DFT results

Compound  Space group  Case  experiment  Functional  Result
Ru2NiAl3  P4/mmm  -  -  PBEsol+DMFT  largest local d moment surviving at long times in the paramagnet 0.095 Bohr magnetons; max. instantaneous d moment 1.369 Bohr magnetons; quasiparticle mass enhancement 1.170
AlCa2O6Rh  C2/m  -  -  HSEsol  theoretical bandgap energy 0.00 eV
Cu7Sb  Fm-3m  -  -  GGA-PBEsol  electronic DOS in a window of about ±0.2 eV centered on the Fermi energy 0.343 states/eV per atom
Co5CuPt  I4mm  +2.25% shear deformation between [110] and [001]  -  PBEsol+DMFT  largest local d moment surviving at long times in the paramagnet 1.151 Bohr magnetons; max. instantaneous d moment 1.704 Bohr magnetons; quasiparticle mass enhancement 2.692
C3Si2Sn5  Imm2  -  -  PET-MAD-S 1.6 (machine-learned potential)  formation energy 0.95 eV atom⁻¹
carbon dioxide  P2_1/c  -  -  HLE17  theoretical direct gap Eg,dir 7.931 eV
Ba2CuPt3Sn4  P-4m2  -  -  r2SCAN meta-GGA  cell volume per atom 24.1 Å^3/atom
In2Mo2O8Pb  R-3m  -  -  OFR2  electron effective mass m* 1.71 m₀
AgHfMn  I4mm  -  -  MS-PBEl  cell volume per atom 17.6 Å^3/atom
CoNi3  P-6m2  under biaxial strain of +1.5% in the (0001) plane, other dimensions fixed  unstrained CoNi3 (Fm-3m): ordered moment 1.9 μB (for Co, neutron diffraction)  DFT-LDA  average Fermi velocity 2.406 10⁵ m/s; spin polarisation near the Fermi level -76.45 %; maximum atom-resolved spin moment 1.659 Bohr magnetons; strain energy Es 8.617 meV/atom; mean biaxial stress (tension positive) 8.448 GPa
1T-niobium(IV) selenide  P-3m1  -  NbSe2 (P-6m2): volume 21.56 Å³/atom (diffraction)  DFT-LDA  cell volume per atom 20.5 Å^3/atom
LaPPd2  Cmmm  -  -  GGA-PBEsol  formation energy -1.03 eV atom⁻¹